| Formula | Symmetry | Theory | Remark | Result | experimental value |
|---|---|---|---|---|---|
| rhombohedral KAsF6 | R-3 | DFT (r2SCAN) | - | volumetric mass density 3.04 g cm⁻³; formation energy ΔEcp relative to the most competing phases 18 meV/atom | - |
| CsNa2LuF6 | P21 | DFT (r2SCAN) | - | volumetric mass density 4.53 g cm⁻³; formation energy ΔEcp relative to the most competing phases 57 meV/atom; cohesion energy 4.76 eV/atom | - |
| LaB5O9 | P21/c | DFT (r2SCAN) | - | high-frequency relative permittivity 2.99; frequency of the lowest Γ-point optical mode 71 cm⁻¹; frequency of the highest optical mode at the Γ point (LO–TO splitting included) 1489 cm⁻¹ | - |
| Zr3V2Si3B | P6_3/mcm | a learned potential, which relaxed it where DFT didn't | - | volume of the structure optimised with an ML potential alone 15.07 A^3/atom; ΔEf (MLIP-only relaxation) -0.781 eV/atom; ML-potential energy above competing phases at the potential's own optimised structure 89 meV/atom | - |
| Tl2NiMnO6 | R3 | r²SCAN+U | - | smallest energy separation to the next band among states near the valence band maximum 0.00 eV; minimum eigenvalue of the hole effective-mass tensor 2.86 m_0; highest hole effective mass in any crystal direction 8.33 m_0; energy separation between the highest and second-highest valence bands at the VBM k-point 0.12 eV; energy separation between the CBM and the opposite-spin conduction band edge 0.04 eV; absolute VBM offset between spin channels 0.33 eV | - |
| RbTlTeO3 | Pmn2_1 | DFT (r2SCAN) | - | formation energy from the elements -1.24 eV/atom | - |
| ThCr2Si2-type BaCu2S2 | - | r²SCAN, averaged at 300 K | - | direction-averaged hole mass 1.54 m_0 | - |
| RbGeCl3 | P2_1/m | hybrid DFT (HSE06) | - | theoretical band gap 4.62 eV | optical gap 3.9 eV (powder, UV-visible absorption edge) |
| Rh2ZrPb | Fm-3m | a learned potential, which relaxed it where DFT didn't | - | volume of the structure optimised with an ML potential alone 17.25 A^3/atom; ΔEf (MLIP-only relaxation) -0.552 eV/atom; ML-potential energy above competing phases at the potential's own optimised structure 76 meV/atom | - |
| ThRuC | P42/mmc | DFT (PBE) | - | volumetric mass density 10.56 g cm⁻³; formation energy ΔEcp relative to the most competing phases 71 meV/atom; cohesion energy 7.25 eV/atom; DOS(EF) 0.61 per eV per atom | - |
| HfSiTe | P4/nmm | DFT (r2SCAN) | - | volumetric mass density 8.06 g cm⁻³; formation energy ΔEcp relative to the most competing phases -10 meV/atom; cohesion energy 5.25 eV/atom; DOS(EF) 0.22 per eV per atom | density 8.47 g/cm³ (calculated from lattice parameters) |
| MoO3·2H2O | P1 | HSE06, on the structure from r²SCAN+rVV10, of the electrons alone, at long wavelengths | - | HSE06 refractive index 1.782; HSE06-calculated refractive-index anisotropy Δn 0.307 | MoO3(H2O)2 (sidwillite, P21/c): refractive index 2.38 (at 589 nm, greatest principal value) |
| SrCuGa | P-6m2 | DFT (r2SCAN) | - | volumetric mass density 5.16 g cm⁻³; formation energy ΔEcp relative to the most competing phases 57 meV/atom; cohesion energy 3.14 eV/atom; DOS(EF) 0.60 per eV per atom | - |
| Ag3NbSbO2(PO4)3 | Cc | DFT (r2SCAN) | - | volumetric mass density 4.92 g cm⁻³; formation energy ΔEcp relative to the most competing phases 46 meV/atom; cohesion energy 4.95 eV/atom | - |
| SrZnSi2 | Cmcm | DFT (PBEsol) | - | lowest principal resistivity ρ_min at 300 K (phonon scattering only) 20.36 uOhm cm; electrical resistivity anisotropy ratio (max/min) 2.50; phonon contribution to the electrical resistivity at 77 K (Ziman formula) 5.01 uOhm cm; phonon-limited temperature coefficient of resistivity α (300 K) 0.37 % per K; Drude relaxation time at 300 K 9.4 fs; Drude plasma frequency ωp from PBEsol 4.08 eV | - |
| Cs2TeF6 | Fm-3m | r²SCAN+rVV10 | - | highest Γ-point phonon frequency without LO–TO splitting 511 cm⁻¹ | - |
| ordered ZnSiAs1.5P0.5 | Fmm2 | r²SCAN+D4 | - | electron DOS mass 0.23 m_0; minimum interband spacing to the next-higher band over near-edge electron states 0.77 eV; smallest principal value of the conduction-band effective mass tensor 0.14 m_0; m*e along the heaviest axis 0.26 m_0; CB to CB+1 separation ΔE at the CBM k-point 0.88 eV; m*_DOS,h 0.65 m_0 | - |
| Ba2CrO4F2 | C2 | r²SCAN+rVV10 | - | mean atomic volume 17.9 A^3/atom | - |
| SiOSe | P2_1/c | hybrid DFT (HSE06) | - | theoretical direct gap Eg^dir 4.42 eV | - |
| Ti4Rh3 | R-3 | DFT (r2SCAN) | - | spin polarization of the current (negative for minority spin) 0.0 %; smallest principal plasma frequency 2.57 eV; maximum directional plasma frequency ωp,max 3.34 eV; bulk resistivity times mean free path, ρ0λ 15.4 10⁻¹⁶ Ω m²; ρ0λ along the optimal transport axis 11.8 10⁻¹⁶ Ω m²; worst-axis ρλ product 18.2 10⁻¹⁶ Ω m² | - |
| Ti2W | P-3m1 | DFT (r2SCAN) | - | largest atomic magnetic moment 0.44 μB; Js 0.00 T; magnitude of the spin polarisation of the Fermi-level density of states 0.0 %; ferromagnetic stabilization energy relative to the lowest competing magnetic order -10 meV per magnetic atom | - |
| NbSn2 | Fddd | r²SCAN+rVV10, from the optical spectrum | - | ħω_p (Drude) 3.29 eV | - |
| PrPtAs | P63/mmc | r²SCAN+rVV10 | 4f moments left out | net magnetic moment μ 0.00 μB/atom | - |
| Zr5Sn4 | P6_3/mcm | DFT (r2SCAN) | - | theoretical band gap 0.00 eV | - |
| MgTiB4 | P6/mmm | DFT (r2SCAN) | - | net magnetic moment μ 0.00 μB/atom | - |
| Mo3P5 | P-6m2 | DFT (r2SCAN) | - | volumetric mass density 5.79 g cm⁻³; formation energy ΔEcp relative to the most competing phases 10 meV/atom; cohesion energy 4.81 eV/atom; DOS(EF) 0.13 per eV per atom | - |
| antifluorite Be2C | - | DFT (LDA) | - | volumetric mass density 2.57 g cm⁻³ | density 2.44 g/cm³ (ceramic, true specific gravity) |
| BaSr3N2Cl2 | R3m | r²SCAN+rVV10 | - | formation energy from the elements -1.72 eV/atom | - |
| Ra2AuTl | Amm2 | anisotropic Eliashberg theory in PBEsol | - | anisotropic Eliashberg Tc 0.2 K | - |
| TlAl2AsSe6 | P1 | r²SCAN+rVV10 | - | mean atomic volume 26.7 A^3/atom | - |
| SnP3 | R-3m | r²SCAN, from the Fermi surface | - | ⟨ħω_p⟩ 3.68 eV | - |
| Tb2Rh3In | P-3m1 | a learned potential, Reuss's bound at 300 K, on a structure that the potential relaxed and DFT didn't | - | KR (300 K, MLIP) 126.3 GPa | - |